r²SCAN predicts that NaScO2 [P63/mmc] has a cell volume per atom of 12 Å³/atom. Measurements on NaScO2 (R-3m) find a volume of 11.77 Å³/atom (diffraction).
r²SCAN predicts that monoclinic Sc<sub>2</sub>InAlN<sub>4</sub> [Pm] ((010) in-plane biaxial strain of +1.5%) has a cell volume per atom of 14 Å³/atom.
PBEsol predicts that tetragonal ScOBr (scandium oxybromide) [P4/nmm] has a cell volume per atom of 18 Å³/atom. When ScOBr (Pmmn) is measured, the volume is 20.36 Å³/atom (293 K, diffraction).
r²SCAN+SOC predicts that tetragonal ZrW<sub>2</sub>Si<sub>2</sub> [P4/mbm] has a cell volume per atom of 16 Å³/atom.
r²SCAN predicts that tetragonal Sc<sub>2</sub>N [I4<sub>1</sub>/amd] has a cell volume per atom of 16 Å³/atom.
PBEsol predicts that Mg3V2O8 [Cmce] (+1% biaxial strain in the (100) plane) has a cell volume per atom of 11 Å³/atom.
rVV10 gives orthorhombic Sr<sub>2</sub>Mg<sub>2</sub>PdPtSi<sub>4</sub> [C222] ((100) in-plane biaxial strain of +0.75%) a cell volume per atom of 20 Å³/atom.
r²SCAN predicts that monoclinic Ge<sub>3</sub>Se<sub>2</sub>Te [P2<sub>1</sub>/m] has a cell volume per atom of 25 Å³/atom.
PET-OMat-S (machine-learned potential) gives tetragonal MgLi<sub>2</sub>SiTe<sub>4</sub> [I-42m] a cell volume per atom of 31 Å³/atom.
r²SCAN+SOC predicts that YPd2Al3 [P6/mmm] (+3% biaxial strain in the (10-10) plane) has a cell volume per atom of 18 Å³/atom.
MEAM (force field) gives tetragonal MnFe<sub>2</sub>Co<sub>3</sub> [P4/mmm] ((110) in-plane biaxial strain of -1.2%) a cell volume per atom of 11 Å³/atom.
r²SCAN predicts that orthorhombic Ga<sub>4</sub>PAsSb<sub>2</sub> [Pmm2] (under uniaxial strain of -1.5% in the [010] direction) has a cell volume per atom of 25 Å³/atom.